Calculated properties

Calculations on Fe₂Sr₃O₅ [Immm, No. 71] (ε_biax = -0.5% in the (001) plane) with MACE-MPA-0 (machine-learned potential) yield a volume per atom of 15.1 Å³/atom.
As measured, Ag (Fm-3m) has a volume of 16.87 Å³/atom (diffraction). With PBEsol, we obtain for elemental silver (Ag) a volume per atom of 16.7 Å³/atom.
Calculations on Ga₂CaP₂ [P6₃/mmc, No. 194] (pressurized to 3 GPa) with PBE yield a volume per atom of 20.5 Å³/atom.
Measurements on unstrained Nb2SrLi2O7 (I4/mmm) find a volume of 11.76 Å³/atom (diffraction). Calculations on Ruddlesden–Popper Nb₂SrLi₂O₇ [I4/mmm, No. 139] (ε_biax = +2% in the (001) plane) with PBE yield a volume per atom of 12.4 Å³/atom.
When MoNiP (P-62m) is measured, the volume is 12.24 Å³/atom (diffraction). With MACE-MPA-0 (machine-learned potential), we obtain for MoNiP [P6̄2m, No. 189] a volume per atom of 12.9 Å³/atom.
Calculations on MoNb [Cmm2, No. 35] with PBEsol yield a volume per atom of 16.3 Å³/atom.
Calculations on Ta10Ge3Si3 [Fmm2] with PBE yield a volume per atom of 16.4 Å³/atom.
Calculations on AlGa₂As₂Sb [I4̄m2, No. 119] with PBEsol+D3(BJ) yield a volume per atom of 24.4 Å³/atom.